{"compound": "MgScCu₄", "space_group": "No. 216", "method": "DFT (PBEsol)", "lowest optical phonon at the zone centre (negative if imaginary) [cm⁻¹]": 117.1}
{"compound": "Ba2ErPO6", "space_group": "Fm-3m", "method": "MACE-MPA-0 (machine-learned potential)", "remark": "without LO-TO splitting", "highest zone-center phonon frequency [cm⁻¹]": 623}
{"compound": "ordered AlAs₀.₈Sb₀.₂", "space_group": "No. 119", "system": "[001] axis strained uniaxially by -0.5%", "method": "DFT (PBEsol)", "energy relative to the unstrained cell [meV/atom]": 0.129, "uniaxial stress, positive in tension [GPa]": -0.322}
{"compound": "CdZn₂S₃", "space_group": "No. 9", "system": "8 GPa", "method": "hybrid DFT (HSE06)", "calculated smallest direct gap [eV]": 3.123}
{"compound": "LiRhS₂", "space_group": "No. 166", "method": "mTASK", "hole mass (harmonic mean over directions) [m_e]": 1.365}
{"compound": "IGZO (InGaZnO₄)", "space_group": "No. 160", "system": "5 GPa", "method": "DD-r²SCANH", "calculated smallest direct gap [eV]": 4.193, "expt.": "InGaZnO4 (R-3m) at ambient pressure: band gap 3.27 eV (powder, optical gap)"}
{"compound": "HfNb₃CN₃", "space_group": "No. 156", "method": "DFT (r2SCAN)", "density [g/cm³]": 9.633, "mean distance to the nearest neighbour [Å]": 2.211, "lattice constant a [Å]": 3.045, "lattice constant c [Å]": 10.97, "mean distance from the Nb site to its 6 nearest neighbours [Å]": 2.228}
{"compound": "VW3", "space_group": "P4/mmm", "method": "DFT (PBEsol)", "bulk modulus [GPa]": 295}